Computed values

Compound; Symmetry; System; measured; Method; Remark; Calculated band gap [eV]
(0 0 1) monoclinic Al₃LaO₆ surface; C2/c, #15; 10.9 Å film; -; r2SCAN; -; 4.17
tetragonal FSSm; P4/nmm, #129; -; band gap = 2.53 eV (optical absorption edge); HSE06; doubtful; 1.04
monoclinic Pb₃S₄SeSn₃Te; Cm, #8; -; -; HSE06; -; 0.23
Cd2SnO4; C2/m; (110) surface, 12.5 Å film; -; HSE06; -; 2.21
rhombohedral CaLa₂O₆Zr; R3̄, #148; -; -; PBEsol; -; 4.21
orthorhombic AlC₂InNb₄; Amm2, #38; -; -; r2SCAN; -; 0.00
HfZrS6; Pm; -; -; TASK; -; 1.88
Pb4SnTe5; I4/mmm; -; Pb0.8Sn0.2Te (alloy, Fm-3m): band gap = 0.21 eV (300 K, p-type, electrolyte contact, near-surface region, capacitance-voltage extrapolation); HSE03; -; 0.79
(112̄0) rhombohedral Ni₂PdPt surface; R3m, #160; 6.7 Å film; -; HSE06; -; 0.00
Ag3GaAl2; Pmmn; -; -; HSE06; -; 0.00
CuZnGaSe3; Cm; (010) surface, 4.0 Å film; -; r2SCAN; -; 1.82
(1 0 0) tetragonal BCaNRu surface; P4/nmm, #129; 5.4 Å film; -; PBEsol; -; 0.00
(1 1 0) tetragonal AuCu₄Y₅ surface; P4/mmm, #123; 9.8 Å film; -; HSE06; -; 0.00
(1 0 0) monoclinic Cu₄Pt₃ surface; C2/m, #12; 15.6 Å film; -; MGGAC; -; 0.00
Ta2Nb2Mn; I4/mmm; -; -; vdW-DF-cx; -; 0.00
(1 1 0) tetragonal B₂CS surface; I4̄2d, #122; 5.8 Å film; -; PBEsol; -; 0.76
(1 1 0) tetragonal FeHf₄Si surface; P4/mcc, #124; 9.0 Å film; -; mBEEF; -; 0.00
tetragonal Br₂Cl₄MnTl₂; I4/mmm, #139; -; -; GW (G₀W₀@r2SCAN); -; 2.13
Sc2Au2Zn3; C2/m; -; -; HSE06; -; 0.00
orthorhombic B₄V₃; Immm, #71; -; -; LDA; -; 0.00
(0 1 0) monoclinic ClNaO₂ surface; C2/c, #15; 12.9 Å film; -; r2SCAN; -; 2.87
(1 0 0) tetragonal Ag₂KO₄V surface; I4̄2m, #121; 5.8 Å film; -; HSE06; -; 2.52
monoclinic AsLa₄PSe₂; C2, #5; -; -; HISS; -; 0.00
(1 0 1) tetragonal Ir₃Si surface; I4/mcm, #140; 8.7 Å film; -; HSE06; -; 0.00